When Al (Fm-3m) is measured, the volume is 16.60 Å³/atom (diffraction). According to DFT-PBEsol, hexagonal close-packed aluminium has a V/N of 16.3 Å3/atom.